[HSE06] AsBeLi (#194): density of states within about 0.2 eV of the Fermi level = 0.049 states/eV per atom
[PET-OMAD-S (machine-learned potential)] ordered Sn0.25Ge0.5Si0.25O2 (#65): volume = 9.7 Å³/atom
[DD-RSH-CAM+SOC] Ag5AsBa2SSe5 (#8): computed smallest direct gap = 1.252 eV
[r²SCAN+D3(BJ)] In2TeSe (Cm), +3% uniaxial strain along [010], other dimensions held (remark: doubtful: it relaxed to a cell whose proportions differ from the given one's by over 8%): lowest optical phonon at the zone centre (negative if imaginary) = 59.01 cm⁻¹
[MACE-MPA-0+D3(BJ) (machine-learned potential)] Ga5In2N7 (#160): volume = 12.6 Å³/atom
[PBEsol] ordered In0.5Al0.5BSb2 (#25): longitudinal speed of sound in a polycrystal = 4.517 km/s, transverse speed of sound in a polycrystal = 2.512 km/s, elastic Debye temperature = 287.8 K
[PBEsol] Lu2Sn (#194): resistivity times mean free path, ρλ (in the basal plane) = 17.65 10⁻¹⁶ Ω m², resistivity times mean free path, ρλ (along c) = 6.496 10⁻¹⁶ Ω m², Poisson's ratio (Hill average) = 0.314, longitudinal speed of sound in a polycrystal = 3.173 km/s, transverse speed of sound in a polycrystal = 1.653 km/s, elastic Debye temperature = 189.3 K
[HSE06] Al3Rh2Ru (#123): computed band gap = 0.00 eV
[r²SCAN] Hf5BN4 (I4/m), at 1.5 GPa (remark: without LO-TO splitting): highest zone-center phonon frequency = 686 cm-1
[HSE06] Cl6STl2 (#71): lowest optical phonon at the zone centre (negative if imaginary) = 24.12 cm⁻¹
[LDA] SbTa2Ti (#40) (remark: doubtful: it includes the strain energy of another functional's geometry): formation energy = -0.23 eV/atom
[MACE-MPA-0 (machine-learned potential)] FeCo4Ga3 (P4/mmm): formation energy = -0.24 eV/atom
[M06-2X] Al5GaSb6 (#156): computed smallest direct gap = 3.581 eV
[LDA] IrZr2 (#140): computed band gap = 0.00 eV; vs observed: band gap 0 eV (a metal, no gap)
[r²SCAN] F6GaNb (#148): lattice constant a = 6.326 Å, lattice constant c = 15.68 Å, density = 2.536 g/cm³, mean distance to the nearest neighbour = 1.995 Å
[GAM] Cu2CaGeTe4 (I-42m), -1.6% biaxial strain in the (100) plane: volume = 32.7 Å³/atom
[r²SCAN+rVV10] Ca2Ni3Si6Sr (#12): density of states within about 0.4 eV of the Fermi level = 0.320 states/eV per atom, energy of mixing from SrNiSi2 and CaNiSi2 in the R-3m structure = 5.558 meV/atom
[r²SCAN] ordered Sn0.25Ge0.75S0.5Se0.5 (#160), under biaxial strain of -1.5% in the (0001) plane, other dimensions fixed (remark: doubtful: it relaxed to a cell whose proportions differ from the given one's by over 8%): lowest optical phonon at the zone centre (negative if imaginary) = 42.26 cm⁻¹
[MS1] AgPtScZn (#216): formation energy = -0.64 eV/atom
[PBEsol+DMFT] Co4Ga3Ge (#123), ε_[110] = +0.5%, uniaxial: computed band gap = 0.00 eV
[SevenNet-l3i5 (machine-learned potential)] Pb2SnNbO6 (R3m): lowest optical phonon at the zone centre (negative if imaginary) = -77.88 cm⁻¹
[PBEsol] Sr4Ta2O9 (P63/m): volume = 15.5 Å³/atom
[PBEsol] BiCdCs (#129) (remark: without LO-TO splitting): highest zone-center phonon frequency = 121 cm-1
[HSE06] AuBa4Cl2CuO4 (#12): mean distance from Au to its 2 nearest neighbours = 1.995 Å, mean distance from Cu to its 2 nearest neighbours = 1.806 Å